Computed values

HSE06+D3 predicts that alpha-N (#205) (at 1 GPa) (remark: without LO-TO splitting) has a highest-frequency Γ mode without LO–TO splitting of 2563 1/cm. In the lab, N2 (Pa-3) at ambient pressure shows a highest zone-centre phonon of 2328 cm⁻¹ (Raman).
HSE03 predicts that TiSi2-type TiGe2 has a theoretical energy band gap of 0.0 eV. As measured, it has a band gap of 0 eV (metallic, no gap).
HSE predicts that TiCuSi2 (P4/nmm) has an E_f of -0.4 eV per atom.
LDA gives monoclinic LiHBrI (#6) (remark: doubtful) a directionally averaged hole effective mass (harmonic mean) of 0.677 mₑ.